First-principles data

compound; symmetry; method; result; observed
disilver telluride; P2_12_12_1, no. 19; DFT-r2SCAN; "G-modulus 16.8 GPa; Young's modulus of elasticity 45.4 GPa; ν 0.35; volumetric mass density 8.22 g/cm³; incompressibility K 49.4 GPa; A^U 0.29"; "Ag2Te (monoclinic beta-Ag2Te, P21/c): bulk modulus = 66.48 GPa (powder, 300 K, high-pressure XRD); Ag2Te (α, monoclinic, P21/c): density = 8.41 g/cm³"
TaCu2Zn3; P4/mmm, no. 123; DFT-r2SCAN; "Drude plasma energy ħΩ_p 6.04 eV; vF,rms 7.52 ×10⁵ m/s; ρ0λ product 10.7 ×10⁻¹⁶ Ω m²; ħω_p,min 4.91 eV; maximum plasma energy ħω_p 6.54 eV; ρλ product along the best axis 9.39 ×10⁻¹⁶ Ω m²"; -